BiAlCl6 (P21/c) by r²SCAN+rVV10 -> calculated band-gap energy 4.26 eV
RbPd2As2 (Cmcm) by r²SCAN+rVV10 -> calculated band-gap energy 0.00 eV
Cu2ZnSiTe4 (I-4) by HSE06 -> calculated band-gap energy 1.42 eV; vs experiment: Cu2ZnSiTe4 (stannite, I-42m): band gap = 1.47 eV (300 K, direct)
MgCd4Se5 (I-4) by HSE06 -> calculated band-gap energy 1.94 eV
chalcopyrite CuGaTe2 by HSE06 -> calculated band-gap energy 1.33 eV; vs experiment: band gap = 1.23 eV (chalcopyrite)
Cs2SnP2 (Ibam) by r²SCAN+rVV10 -> calculated band-gap energy 1.57 eV
Ge3Cl4F4 (C2) by HSE06 -> calculated band-gap energy 3.74 eV
SrSnSeS (P4mm) by r²SCAN+rVV10 -> calculated band-gap energy 0.17 eV
AgBiTe3 (R3m) by PBEsol -> calculated band-gap energy 0.00 eV
RbInMo2O8 (P-3) by r2SCAN -> calculated band-gap energy 4.57 eV
Cu2HgSnS4 (I-42m) by HSE06 -> calculated band-gap energy 0.80 eV; vs experiment: optical gap = 0.9 eV (at an unstated temperature)
BaCuAs (P63/mmc) by r²SCANh -> calculated band-gap energy 0.34 eV
CsBe2(BO3)F2 (R32) by DD-r²SCANH with spin-orbit coupling -> calculated band-gap energy 10.62 eV; vs experiment: optical gap = 8.23 eV (UV absorption edge)
PO2 (R3), spin-unpolarized by HSE06 -> calculated band-gap energy 6.68 eV
AgCuI2 (I-42d) by HSE06 -> calculated band-gap energy 2.42 eV
LiGe2As3 (Cmc21) by r2SCAN -> calculated band-gap energy 0.88 eV
Sr3In2As4 (C2/c) by G0W0 with spin-orbit coupling -> calculated band-gap energy 1.45 eV
Hg8Sb3O4F15 (P1) by HSE06 -> calculated band-gap energy 3.36 eV
La4O5S (P-3m1) by HSE06 -> calculated band-gap energy 4.27 eV
CdAl2O4 (I-4) by HSE06 -> calculated band-gap energy 4.40 eV
InAlI4 (I41/a) by HSE06 -> calculated band-gap energy 3.04 eV
LiScF4 (P2/c) by r2SCAN -> calculated band-gap energy 7.28 eV
RbF2 (C2/m) by DD-r²SCANH with spin-orbit coupling -> calculated band-gap energy 5.38 eV
Li2SrNF (Cmcm) by HSE06 -> calculated band-gap energy 1.88 eV
BaAl6Ge2 (P4/mmm) by r2SCAN -> calculated band-gap energy 0.00 eV
La2NiMnO6 (I4/m) by r²SCAN+U -> calculated band-gap energy 1.80 eV; vs experiment: La2NiMnO6 (P21/c): optical gap = 1.42 eV (assuming direct allowed transitions, at an unstated temperature, from a Tauc plot of absorption, on a polycrystal)
SmBiNb2O8 (C2) by HSE06 (remark: 4f levels left out) -> calculated band-gap energy 4.12 eV
TlTaCl6 (R-3) by G0W0 with spin-orbit coupling -> calculated band-gap energy 4.66 eV
Ca3Bi2Si3O12 (Ia-3d) by HSE06 -> calculated band-gap energy 4.54 eV
KTh2V3O12 (Fddd) by HSE06 -> calculated band-gap energy 4.54 eV
ThCO4 (I41/amd) by HSE06 -> calculated band-gap energy 5.84 eV
Zr4C3Se (R-3m) by r2SCAN -> calculated band-gap energy 0.00 eV